Computed values

According to r2SCAN meta-GGA, cubic Hg7Zr [Fm-3m] has an enthalpy of formation of 0.00 eV per atom. At the r2SCAN meta-GGA level, hexagonal Cu2MgNa2Te3 [P63mc] shows an enthalpy of formation of -0.71 eV per atom. According to r2SCAN meta-GGA, cubic Cu4Pd4Sb4Y3 [P-43m] has an enthalpy of formation of -0.68 eV per atom. According to r2SCAN meta-GGA, tetragonal LiZn2 [I41/amd] has an enthalpy of formation of -0.15 eV per atom. As measured, LiAlO2 (P41212) has a formation enthalpy of -1190 kJ/mol, or -3.08 eV/atom (298 K, Kubaschewski's thermochemical tables). At the r2SCAN meta-GGA level, tetragonal lithium aluminium oxide [P41212] shows an enthalpy of formation of -2.96 eV per atom. According to r²SCAN+rVV10, AgAuF4 [I4/mcm] has an enthalpy of formation of -1.29 eV per atom. At the r2SCAN meta-GGA level, rhombohedral BiErO3 [R3c] shows an enthalpy of formation of -2.59 eV per atom. According to r²SCAN+rVV10, CsSbSCl2 [Cm] has an enthalpy of formation of -1.27 eV per atom. According to r2SCAN meta-GGA, hexagonal MoN2Ta [P-6m2] has an enthalpy of formation of -0.82 eV per atom. According to r²SCAN+rVV10, trigonal H2P2Pt [P-3m1] has an enthalpy of formation of -0.23 eV per atom. According to r2SCAN meta-GGA, monoclinic HfO35Ta15 [Pm] has an enthalpy of formation of -2.95 eV per atom. According to r2SCAN meta-GGA, KHClF [Ima2] has an enthalpy of formation of -1.94 eV per atom. At the r2SCAN meta-GGA level, monoclinic S3Tl2Zr [P21/m] shows an enthalpy of formation of -1.18 eV per atom. According to DFT (PBE), LiSrAl [P-6m2] has an enthalpy of formation of -0.04 eV per atom. In experiments on BaZrO3 (cubic perovskite, Pm-3m), the formation enthalpy is -1779 kJ/mol (powder, 298.15 K, bomb calorimetry). According to r2SCAN meta-GGA, orthorhombic barium zirconium oxide [Imma] has an enthalpy of formation of -3.60 eV per atom. At the rev-vdW-DF2 level, rhombohedral Bi2HgTe4 [R-3m] shows an enthalpy of formation of -0.15 eV per atom. According to r²SCAN+rVV10, rhombohedral Br6Na2Ti [R-3] has an enthalpy of formation of -1.53 eV per atom. At the r²SCAN+rVV10 level, elpasolite cesium sodium lanthanum bromide [Fm-3m] shows an enthalpy of formation of -2.11 eV per atom. As measured, TaS2 (P63/mmc) has a formation enthalpy of -1.223 eV/atom (powder, Kubaschewski's thermochemical tables). According to vdW-DF3-opt2, 2H-tantalum disulphide has an enthalpy of formation of -1.14 eV per atom. According to r2SCAN meta-GGA, trigonal rubidium hexafluoroplatinate(IV) [P-3m1] has an enthalpy of formation of -2.39 eV per atom. At the r²SCAN+rVV10 level, cubic Cl6HfIn2 [Fm-3m] shows an enthalpy of formation of -1.71 eV per atom. According to r2SCAN meta-GGA, SrHgGeSe4 [Ama2] has an enthalpy of formation of -0.92 eV per atom. At the r2SCAN meta-GGA level, AcPO4 [P6222] shows an enthalpy of formation of -3.29 eV per atom. According to r²SCAN+rVV10, rhombohedral F3H3KMg2Na [R-3m] has an enthalpy of formation of -1.93 eV per atom. According to r²SCAN+rVV10, petedunnite (CaZnSi2O6) [C2/c] has an enthalpy of formation of -2.93 eV per atom. According to r²SCAN+rVV10, trigonal Ga2Te3Y4 [P-3m1] has an enthalpy of formation of -1.34 eV per atom. At the r²SCAN+rVV10 level, hexagonal BaLiP [P-6m2] shows an enthalpy of formation of -1.08 eV per atom. According to r2SCAN meta-GGA, tetragonal Au5Ge5LiMg4 [I-4] has an enthalpy of formation of -0.34 eV per atom. Experimentally, BeCl4Li2 (phase not stated) has a formation enthalpy of -1320 kJ/mol (298 K). At the r2SCAN meta-GGA level, tetragonal BeCl4Li2 [I-4] shows an enthalpy of formation of -1.88 eV per atom. According to r²SCAN+D4, rhombohedral I3RhTe6 [R-3c] has an enthalpy of formation of -0.24 eV per atom. According to r2SCAN meta-GGA, tetragonal Al2BeS4 [I-42m] has an enthalpy of formation of -1.25 eV per atom. At the r²SCAN+rVV10 level, tetragonal Te2Zr3 [I4/mmm] shows an enthalpy of formation of -0.85 eV per atom.